When La2TbAg [Imm2] is calculated with HSE03 (remark: not the ground state; doubtful: it includes the strain energy of another functional's geometry), the energy relative to the I4/mmm structure is 65.97 meV/atom. We ran HSE06 on Hf2TiIrO8 [C2/m] (-3% biaxial strain in the (001) plane) and found that its magnetic moment is 0.08 μB/atom. We ran r2SCAN on V3CoGaTe8 [R3m] (remark: doubtful: the cell's symmetry or starting geometry may have kept it from a lower structure) and found that its magnetic moment is 0.39 μB/atom. We ran PET-MAD-S 1.6+D3(BJ) (machine-learned potential) on Cu2CdGeS2Te2 [Fmm2] and found that its bulk modulus is 62 GPa. When Mg6Ni8ZnCd [Cmmm, no. 65] is calculated with PBEsol, the volume is 13.4 Å³/atom. We ran MS0 on Hg2GeTe4 [I-42m, no. 121] and found that its theoretical smallest direct gap is 0.576 eV. As measured, Hg2GeTe4 (I-4) has a band gap of 0.4 eV (polycrystal, Goldsmid-Sharp estimate from the measured Seebeck maximum). We ran r2SCAN+SOC on Hf2Ge [I4/mcm, no. 140] (biaxially strained by +1.6% in the (110) plane) and found that its volume is 19.6 Å³/atom. When GaAl5P4As2 [Cm] (+2% biaxial strain in the (001) plane, other dimensions held) is calculated with PBEsol, the hole mass (harmonic mean over directions) is 0.320 m_e, the energy relative to the unstrained cell is 9.581 meV/atom and the mean in-plane stress, positive in tension is 3.513 GPa. When VRu5ZrN7 [R3m, no. 160] is calculated with PBEsol, the volume is 9.8 Å³/atom. We ran LDA on BaSrSn2Se4 [P2/m, no. 10] and found that its volume is 28.9 Å³/atom. We ran PET-MAD-S 1.6 (machine-learned potential) on Mo3Ru3Ga2 [R3m, no. 160] (biaxially strained by +2% in the (0001) plane) and found that its energy relative to the unstrained cell is 13.82 meV/atom and its mean in-plane stress, positive in tension is 7.624 GPa. We ran r2SCAN on Co2PtCu [P4mm, no. 99] (at the lattice parameters of Co2NiCu) and found that its magnetic moment is 0.97 μB/atom. When Ga2Sc3N5 [C2/m] is calculated with HSE06, the mean distance from the Sc site to its 6 nearest neighbours is 2.218 Å. When LiAg2TaSe4 [I-4, no. 82] is calculated with HSE06 (remark: doubtful), the electron effective mass is 0.75 m_e. When cubic perovskite PbSnO3 is calculated with G0W0+BSE, the reflectance at 589 nm is 18.65 % and the refractive index at 589 nm is 2.520. We ran SevenNet-l3i5 (machine-learned potential) on Fe6GaSn [P-6m2, no. 187] and found that its shear modulus (Hill average) is 43.71 GPa, its Young's modulus (Hill average) is 117.9 GPa, its elastic constant C11 is 189.8 GPa, its elastic constant C12 is 112.7 GPa, its elastic constant C13 is 87.79 GPa and its elastic constant C33 is 216.3 GPa. When TiSnPtSe6 [P3m1, no. 156] (ε_[1-100] = +1%, uniaxial) is calculated with r2SCAN+D3(BJ), the density of states within about 0.2 eV of the Fermi level is 0.146 states/eV per atom, the energy relative to the unstrained cell is 0.810 meV/atom and the uniaxial stress, positive in tension is 1.132 GPa. We ran SCAN on LaSc3As4Te4 [Pm, no. 6] (remark: doubtful: it includes the strain energy of another functional's geometry) and found that its formation energy is -1.16 eV/atom. We ran r2SCAN on Ta5VCr2 [I4/mmm, no. 139] (biaxially strained by +3% in the (110) plane) and found that its density of states within about 0.2 eV of the Fermi level is 1.179 states/eV per atom, its energy relative to the unstrained cell is 21.15 meV/atom and its mean in-plane stress, positive in tension is 7.877 GPa. When Co3Ga2 [P4/mmm, no. 123] is calculated with optPBE-vdW (remark: doubtful), the magnetic moment is 0.43 μB/atom. We ran HSE06 on CrZn [P4/nmm, no. 129] and found that its theoretical band gap is 0.00 eV. When Ba2CoUO6 [Fm-3m, no. 225] is calculated with r2SCAN, the magnetic moment is 0.30 μB/atom. We ran r2SCAN on hexagonal Mg2Ni and found that its volume is 16.6 Å³/atom. When Mg2Ni (P6222) is measured, the volume is 17.25 Å³/atom (diffraction). We ran HSE06 on Ba3Zn2Pb2Ge2 [Cm, no. 8] (at the lattice parameters of Ba3Zn2Sn2Pb2) and found that its theoretical band gap is 0.00 eV.